Computed values

compound  symmetry  case  theory  remark  result  experiment
tetragonal In$_3$P$_2$Sb  I$\bar{4}$m2, no. 119  -  SevenNet-l3i5 (machine-learned potential)  -  minimum optical phonon frequency ω$_{min}$ at the Γ point (imaginary modes negative) 52.83 cm^-1  -
tetragonal HfZrSi$_2$O$_8$  I$\bar{4}$, no. 82  under uniaxial strain of -1% in the [001] direction  PET-MAD-S 1.6 (machine-learned potential)  -  atomic volume 9.7 Å3/atom  -
orthorhombic Te$_3$MoO$_{12}$  Pmm2, no. 25  -  LDA  doubtful: it includes the strain energy of another functional's geometry  formation energy from the elements -1.01 eV/atom  -
tetragonal intermetallic FePtNi$_6$  P4/mmm, no. 123  -4.5% biaxial strain parallel to (001)  WC  -  total magnetic moment per atom 0.80 Bohr magnetons per atom  -
FePtSb  P-62m  -  SevenNet-l3i5 (machine-learned potential)  -  minimum optical phonon frequency ω$_{min}$ at the Γ point (imaginary modes negative) -31.77 cm^-1  -
hexagonal ZrSiC$_2$  P6$_3$mc, no. 186  +0.75% biaxial strain parallel to (0001)  PBE  -  atomic volume 13.6 Å3/atom  -
ZrMo$_2$ Laves phase  -  +1.6% biaxial (001) strain at constant perpendicular cell length  vdW-DF-cx  -  DOS near E$_F$ (about ±0.2 eV) 0.567 states/eV per atom; energy relative to the unstrained structure 12.11 meV/atom; ⟨σ$_∥$⟩ (tension positive) 6.602 GPa  -
hexagonal hafnium molybdenum nitride HfMoN$_2$  P$\bar{6}$m2, no. 187  +2.4% biaxial strain parallel to (11$\bar{2}$0)  PBE  -  unit-cell parameter a 3.025 angstrom; length of lattice vector c 11.76 angstrom; density 11.00 g/cm^3; average nearest-neighbor distance 2.258 angstrom; minimum distance from Hf to its nearest neighbors 2.289 angstrom; d$_{max}$ from Hf to its first coordination shell 2.308 angstrom  -
monoclinic tungsten zirconium sulfide WZrS$_4$  C2, no. 5  -  PBE  -  atomic volume 29.8 Å3/atom  -
tetragonal intermetallic NiAgCu$_2$  I$\bar{4}$m2, no. 119  -  PBEsol  -  DOS near E$_F$ (about ±0.2 eV) 0.473 states/eV per atom; mean magnitude of the group velocity on the Fermi surface 5.808 10⁵ m/s  -
trigonal intermetallic Au$_2$CuSn$_3$  P$\bar{3}$m1, no. 164  -  PBE  -  unit-cell parameter a 4.340 angstrom; length of lattice vector c 16.39 angstrom; density 10.11 g/cm^3; average nearest-neighbor distance 2.755 angstrom  -
Ga3AlN4  P3m1  +2.4% shear strain between [0001] and [1-100]  PBEsol  -  energy relative to the unstrained structure 1.896 meV/atom; σ$_{shear}$ 2.268 GPa  -
Na4Mg2SeS3  P1  -  SevenNet-l3i5 (machine-learned potential)  -  Voigt–Reuss–Hill shear modulus 11.75 GPa; modulus of elasticity (Hill average) 30.17 GPa; maximum phonon frequency at Γ (simulation cell) 302.1 cm^-1; energy relative to the ordered Fmm2 structure 0.756 meV/atom; Poisson's ratio from the Hill-averaged bulk and shear moduli 0.284; longitudinal acoustic velocity (polycrystalline average) 4.400 km s⁻¹  -
MnFe2PtNi8  P4mm  -  PBE  -  unit-cell parameter a 3.615 angstrom; length of lattice vector c 10.74 angstrom; density 9.836 g/cm^3; average nearest-neighbor distance 2.517 angstrom  -
ScYO3  P3m1  at 10 GPa  PBEsol  -  atomic volume 11.4 Å3/atom  -
tetragonal BaFe$_2$PAs  I4mm, no. 107  -3% biaxial strain parallel to (110)  PBEsol  -  unit-cell parameter a 3.808 angstrom; length of lattice vector c 11.90 angstrom; density 6.840 g/cm^3; average nearest-neighbor distance 2.395 angstrom; minimum distance from Ba to its nearest neighbors 3.205 angstrom; d$_{max}$ from Ba to its first coordination shell 4.114 angstrom  -
orthorhombic FeTeO$_4$  Cmmm, no. 65  -  LDA  not the ground state; doubtful  DOS near E$_F$ (about ±0.4 eV) 0.517 states/eV per atom; spin polarisation of the electronic states near the Fermi level -53.17 %  -
α-quartz silicon(IV) oxide  -  -  PBE  -  atomic volume 12.6 Å3/atom  volume = 12.57 Å³/atom (diffraction)
GaAlSb2  Cm  +2% biaxial strain in the (001) plane, other dimensions held  AM05  -  DOS near E$_F$ (about ±0.2 eV) 0.397 states/eV per atom; energy relative to the unstrained structure 8.129 meV/atom; ⟨σ$_∥$⟩ (tension positive) 2.557 GPa  -
orthorhombic intermetallic In$_2$GaBi$_3$  C222, no. 21  +0.8% biaxial strain parallel to (100)  PBEsol  -  unit-cell parameter a 6.805 angstrom; lattice parameter b 20.74 angstrom; length of lattice vector c 4.810 angstrom; density 9.064 g/cm^3; average nearest-neighbor distance 3.051 angstrom; minimum distance from In to its nearest neighbors 3.058 angstrom  -
monoclinic intermetallic Al$_2$Cu  C2/m, no. 12  -  LDA  -  DOS near E$_F$ (about ±0.2 eV) 0.296 states/eV per atom  -
rhombohedral lithium tantalum niobium oxide Li$_2$TaNbO$_6$  R3, no. 146  under uniaxial strain of +0.8% in the [0001] direction  PBE  -  hole effective mass m$_h$* harmonically averaged over directions 1.868 m_e; energy relative to the unstrained structure 0.365 meV/atom; tension-positive uniaxial stress 1.593 GPa  -
orthorhombic hafnium vanadium titanium oxide HfVTi$_2$O$_8$  Cmm2, no. 35  -  SCAN  -  maximum local spin moment 0.965 Bohr magnetons  -
2H-tungsten(IV) selenide  P6$_3$/mmc, no. 194  under uniaxial strain of +1% in the [1$\bar{1}$00] direction  HSE06@PBE  -  calculated VBM–CBM gap 1.25 eV  unstrained WSe2 (2H, P63/mmc): band gap = 1.2 eV
hexagonal ruthenium molybdenum nitride RuMoN$_2$  P$\bar{6}$m2, no. 187  -  TPSS  -  calculated VBM–CBM gap 0.00 eV  -
orthorhombic cesium yttrium cadmium selenide CsYCdSe$_3$  Cmcm, no. 63  -1% biaxial strain parallel to (010)  AM05  -  calculated lowest direct band-gap energy E$_{dir}$ 2.222 eV  CsYCdSe3 (Cmcm): optical gap = 2.54 eV (for light along the 11.1 Å axis, at an unstated temperature, by optical absorption, on a single crystal)
Hg3As2  Pn-3m  -  LAK  -  DOS near E$_F$ (about ±0.2 eV) 0.347 states/eV per atom  -
hcp elemental magnesium  P6$_3$/mmc, no. 194  +2% biaxial (0001) strain at constant perpendicular cell length  PET-OMAD-S (machine-learned potential)  -  minimum optical phonon frequency ω$_{min}$ at the Γ point (imaginary modes negative) 125.1 cm^-1  -
monoclinic manganese mercury telluride MnHg$_2$Te$_3$  Cm, no. 8  under +3% shear between [010] and [001]  PET-OMat-S (machine-learned potential)  -  energy relative to the unstrained structure 1.140 meV/atom; σ$_{shear}$ 0.344 GPa  -
orthorhombic yttrium scandium antimonide YScSb$_4$  Amm2, no. 38  -2.4% biaxial strain parallel to (100)  PBE  -  atomic volume 26.1 Å3/atom  -
orthorhombic europium chromium manganese antimonide Eu$_2$CrMnSb$_4$  Imm2, no. 44  -  r2SCAN  -  calculated VBM–CBM gap 0.00 eV  -
trigonal B$_2$NP  P3m1, no. 156  P = 6 GPa  PBEsol+D3(BJ)  -  DOS near E$_F$ (about ±0.4 eV) 0.236 states/eV per atom  -